Computed values

At the DFT-HSE06 level, Co2RuFeY4 in Pm, #6 ((010) plane strained biaxially by +0.75%) (remark: doubtful: the cell isn't fully relaxed) shows a calculated band gap of 0.00 eV.

According to DFT-r2SCAN, AlCd2AgS4 in I-42m, #121 has a harmonic mean of the directional hole effective masses of 1.328 m₀, a shear modulus (VRH average) of 18.91 GPa, a polycrystalline Young's modulus (Hill) of 51.70 GPa, an elastic tensor component C11 of 81.82 GPa and an elastic tensor component C12 of 57.47 GPa.

According to PET-OMat-S (machine-learned potential), Ta5CoSi2 in P-4m2 has a lowest q = 0 optical phonon frequency ν_opt (minus sign if imaginary) of 88.01 1/cm.

According to PET-OMat-S (machine-learned potential), Ga2CuNi3Hf2 in P3m1, #156 has a shear modulus (VRH average) of 61.39 GPa, a polycrystalline Young's modulus (Hill) of 161.7 GPa, an elastic tensor component C11 of 232.9 GPa, an elastic tensor component C12 of 112.0 GPa, an elastic tensor component C13 of 99.34 GPa and an elastic tensor component C33 of 237.1 GPa.

At the AM05 level, BiCdAu6 in Pmm2, #25 shows a calculated band gap of 0.00 eV.

At the DFT-HSE06 level, CaGe2O5 in P-1, #2 (6 GPa) shows a ΔV/V0 of -4.379 %.

At the SCAN+rVV10 level, Sc2S2Se in Immm, #71 (shear strain of +4.5% between the [001] and [100] directions) (remark: doubtful) shows a harmonic mean of the directional hole effective masses of 0.359 m₀.

According to DD-RSH-CAM, C8H5FN4 in P-1, #2 (3 GPa) has a calculated band gap of 4.59 eV.

At the DFT-PBEsol level, KTaO3 in Cmmm shows a B0 of 141 GPa. In experiments on KTaO3 (Pm-3m), the bulk modulus is 230 GPa.

According to DFT-r2SCAN, Ag3Pd3InSb in Imm2 (+1.2% biaxial strain in the (010) plane) has a first-shell Pd bond distance (max.) of 3.397 Å and an εzz (z normal to the (010) plane) of -1.114 %.

At the PET-OMat-S (machine-learned potential) level, SrCoPdO6 in P-31m (+2% uniaxial strain along [0001]) shows an elastic strain energy of 1.306 meV atom⁻¹ and a uniaxial tensile stress (negative in compression) of 1.656 GPa.

According to WC, AgK5O2Po in P4/mmm, #123 has an average volume per atom of 29.6 Å³ per atom.

At the DFT-HSE06 level, CsRbMgH4 in Cmcm shows a calculated lowest direct bandgap of 4.335 eV.

According to DFT-PBEsol, CuAu2Y3Mg3 in P-62m, #189 ((11-20) plane strained biaxially by -2.4%) has an average volume per atom of 21.1 Å³ per atom.

At the DFT-HSE06 level, Ag2GeS3 in Cmc2_1, #36 ((100) plane strained biaxially by +0.8%) shows a first-shell Ge bond distance (max.) of 2.352 Å and an εzz (z normal to the (100) plane) of -0.937 %.

At the DFT-r2SCAN level, Y5PAs4 in Immm, #71 shows a ρ of 5.290 g/cc, an average nearest-neighbor distance of 2.886 Å, an a-axis length of 4.097 Å, a b lattice parameter of 5.797 Å, a c lattice constant of 20.49 Å and an average distance from the Y site to its 6 nearest neighbors of 2.898 Å.

At the DFT-PBEsol level, ZnMoO4 in I41/a shows an average volume per atom of 11.0 Å³ per atom. Experimentally, ZnMoO4 (P-1) has a volume of 14.27 Å³/atom (diffraction).

At the rMGGAC level, WCrTa in P-4m2, #115 shows a DOS within ~0.4 eV of EF of 0.797 states/eV per atom.

According to DFT-PBEsol, WTa3Si2C6 in P3m1, #156 has an E_form of 0.17 eV/atom.

According to DFT-r2SCAN, CaGa4O7 in C2/c (+1.6% uniaxial strain along [100]) has a calculated band gap of 3.27 eV.

At the LDA+SOC level, aluminum antimonide in R-3m, #166 shows an average volume per atom of 22.1 Å³ per atom. In experiments on AlSb (F-43m), the volume is 28.86 Å³/atom (diffraction).

At the optPBE-vdW level, Pt4Si5 in I4/mmm, #139 shows a DOS within ~0.2 eV of EF of 0.495 states/eV per atom.

At the DFT-r2SCAN level, rutile vanadium dioxide in P4_2/mnm, #136 (+3% strain along the [110] axis, no transverse cell relaxation) shows an average nearest-neighbor distance of 1.918 Å, a shortest O nearest-neighbour distance of 1.909 Å and a first-shell O bond distance (max.) of 2.004 Å.

According to DFT-PBEsol, Mg6S2SeTe3 in P3m1, #156 has an E_form of -1.04 eV/atom.

According to DFT-PBEsol, layered lithium niobite (-1.2% uniaxial deformation along [11-20]) has a calculated band gap of 1.59 eV.

According to MN12-SX, Pb2Hf7O16 in R-3 (+5.4% shear strain between [1-100] and [0001]) has a calculated band gap of 4.42 eV.

At the DFT-PBEsol level, BaPbIrGe2 in I4mm shows an E_form of -0.44 eV/atom.

According to DFT-r2SCAN, Cu2Ta in Fd-3m, #227 has a DOS within ~0.2 eV of EF of 1.766 states/eV per atom.

At the DFT-HSE06 level, Mo3W2Nb3 in Immm, #71 ((001) plane strained biaxially by +2%) shows an average volume per atom of 16.6 Å³ per atom.

At the SevenNet-l3i5+D3(BJ) (machine-learned potential) level, Hf3SiO8 in I-42m, #121 shows an E_form of -3.40 eV/atom.

According to BEEF-vdW, GaBPAs in R3m, #160 has a lowest q = 0 optical phonon frequency ν_opt (minus sign if imaginary) of 97.02 1/cm.

According to DFT-PBEsol, PtCu3Ag3 in Cmcm, #63 ((100) plane strained biaxially by -0.5%) has an average volume per atom of 14.1 Å³ per atom.